How well do first-principles methods describe C4H2N5NaO (P21/c)?

Volume. Calculations give 13.27 Å³/atom with r2SCAN+rVV10. In the lab it is 13.81 Å³/atom (200 K, diffraction).